Simulation summary

DFT (PBEsol) gives monoclinic Zr5CN4 (#12) (ε_biax = +3% in the (100) plane) an electronic density of states near the Fermi level (within about 0.2 eV) of 0.297 states/eV per atom, an E(ε) − E(0) of 32.68 meV atom⁻¹ and an average in-plane normal stress (+ tensile, − compressive) of 14.19 GPa.
PET-OMat-S (machine-learned potential) predicts that Hf3Zr2C5 (C2/m) (+1.6% uniaxial strain along [001]) has an E(ε) − E(0) of 3.781 meV atom⁻¹ and an axial stress under uniaxial loading (tensile positive) of 5.995 GPa.
r²SCAN+rVV10 predicts that tetragonal Li2BiAsO6 (#83) (6 GPa) (remark: doubtful) has an electronic density of states near the Fermi level (within about 0.2 eV) of 0.052 states/eV per atom.
DFT (PBE) gives orthorhombic W2SeO9 (#65) (in the W2CrO9 lattice) (remark: doubtful) an electronic density of states near the Fermi level (within about 0.4 eV) of 0.224 states/eV per atom.
SCAN predicts that MoSe2 (Pa-3) has an electronic density of states near the Fermi level (within about 0.4 eV) of 0.139 states/eV per atom, a spin polarization near the Fermi level of -63.11 % and a maximum local spin moment of 2.125 μ_B.
r2SCAN meta-GGA gives monoclinic Ta2W3N5 (#8) a unit-cell edge length a of 12.58 angstrom, a unit-cell parameter b of 2.895 angstrom, a cell length c of 5.787 angstrom, a calculated density of 15.60 g cm⁻³, an average nearest-neighbor distance of 2.193 angstrom and a lattice parameter β (conventional cell) of 96.47 degrees.
DFT-LDA predicts that ε-TiH2 (I4/mmm) has an average volume per atom of 7 Å³ per atom. Experiment gives it a volume of 7.25 Å³/atom (diffraction).
DFT (PBEsol) predicts that cubic CdZnGa4O8 (#216) has a polycrystalline shear modulus in the Voigt-Reuss-Hill approximation of 64.48 GPa, an E_Hill of 172.6 GPa, a second-order elastic constant C11 of 229.9 GPa, a second-order elastic constant C12 of 152.4 GPa and a second-order elastic constant C44 of 90.65 GPa.
PET-OMAD-S (machine-learned potential) gives Ti4Nb3Al9 (P4/mmm) an average volume per atom of 16 Å³ per atom.
DFT (PBE) predicts that LiRh2Si2 (P4/mbm) has an average volume per atom of 14 Å³ per atom.
r²SCAN+rVV10 gives trigonal ordered TiS0.4Se1.6 (#164) a theoretical band gap of 0.0 eV.
DFT (PBEsol) gives Na3Fe3PdO8 (R-3m) (remark: not the ground state; doubtful: the cells may be in different spin or electronic states, so their differences needn't come from the stated change) a calculated density of 4.625 g cm⁻³, an average nearest-neighbor distance of 2.090 angstrom, a unit-cell edge length a of 6.004 angstrom, a cell length c of 16.25 angstrom and a Pd-site bond length averaged over the 6 nearest neighbours of 2.007 angstrom.
DFT (PBE) predicts that an isolated sheet of As2Te3 has a conduction-band effective mass of 0.11 m_e.
RPBE predicts that rhombohedral HfSiC2 (#160) (remark: doubtful: it includes the strain energy of another functional's geometry) has a formation enthalpy of -0.1 eV per atom.
DFT-LDA predicts that cubic Ag3Sn (#221) has a Poisson's ratio (Hill) of 0.386, a longitudinal acoustic velocity (polycrystalline average) of 3.837 km/s, an isotropic aggregate VS of 1.656 km/s and a θD^el of 214.3 K.
RPBE predicts that orthorhombic WNbMo2 (#44) has an electronic density of states near the Fermi level (within about 0.2 eV) of 0.473 states/eV per atom and a mean magnitude of the group velocity on the Fermi surface of 7.268 10⁵ m/s.
DFT (PBEsol) predicts that thortveitite-type Mg2As2O7 (#12) has a conduction-band effective mass of 0.40 m_e.
rev-vdW-DF2 predicts that monoclinic ordered GeS0.125Se0.875 (#6) ([010]–[100] shear strain: +2.4%) has an E(ε) − E(0) of 1.728 meV atom⁻¹ and a shearing stress of 1.000 GPa.
PET-OMat-S (machine-learned potential) gives tetragonal CoPd2Si6 (#139) a formation enthalpy of -0.3 eV per atom.
PW91 gives monoclinic InGa2AlO6 (#8) (3 GPa) (remark: doubtful) a hole effective mass (harmonic mean over directions) of 4.979 m_e.
WC predicts that PtCoO2 delafossite (remark: doubtful) has an electronic density of states near the Fermi level (within about 0.2 eV) of 0.159 states/eV per atom.
DFT (PBE) gives GeSiN2O (P21) (+2.25% biaxial strain in the (100) plane) a unit-cell edge length a of 5.365 angstrom, a unit-cell parameter b of 5.142 angstrom, a cell length c of 5.551 angstrom, a calculated density of 3.529 g cm⁻³, an average nearest-neighbor distance of 1.715 angstrom and a shortest bond length from Si to its first coordination sphere of 1.642 angstrom.
DFT (PBE) gives BeIBr (Ima2) a theoretical band gap of 4.5 eV.
DFT (PBE) predicts that rhombohedral NaNbO3 (#160) (ε_biax = +1.2% in the (11-20) plane) has an average volume per atom of 13 Å³ per atom. As measured, unstrained NaNbO3 (Pbcm) has a volume of 11.88 Å³/atom (diffraction).
DFT-LDA gives rhombohedral CoAl (#166) (ferromagnetic (10-11) planes stacked antiferromagnetically) (remark: doubtful: it includes the strain energy of another functional's geometry) a ΔE vs. the FM-initialized calculation of -11.44 meV per Co atom.
DFT (PBE) predicts that monoclinic Fe2Co2Ni (#12) (10 GPa) has a net spin moment of 1.8 μB/atom.
r²SCAN+D4+SOC gives tetragonal MgSr2TeO6 (#123) (ordering with P4/mmm symmetry, 67% of pairs unlike) an average volume per atom of 13 Å³ per atom.
LDA (VWN) predicts that tetragonal LuTaO4 (#115) has a theoretical band gap of 2.0 eV.
DFT (PBEsol) predicts that InAl5As6 (P3m1) (remark: doubtful) has an orientationally averaged electronic relative permittivity εr,∞ of 10.33 and a long-wavelength index of refraction (isotropic average) of 3.214.
DFT (PBE) predicts that hexagonal ScN (#187) has an energy relative to the rock-salt phase of 517.4 meV atom⁻¹.
r2SCAN meta-GGA predicts that an isolated sheet of BiTeI (biaxially strained in plane by -0.75%) (remark: doubtful) has an electron affinity (EA) of 3.9 eV.
r2SCAN meta-GGA predicts that rhombohedral ZnSnAs2 (#160) (remark: doubtful: it includes the strain energy of another functional's geometry) has a formation enthalpy of -0.2 eV per atom. Measurements on ZnSnAs2 (I-42d) find a formation enthalpy of -58.6 kJ/mol.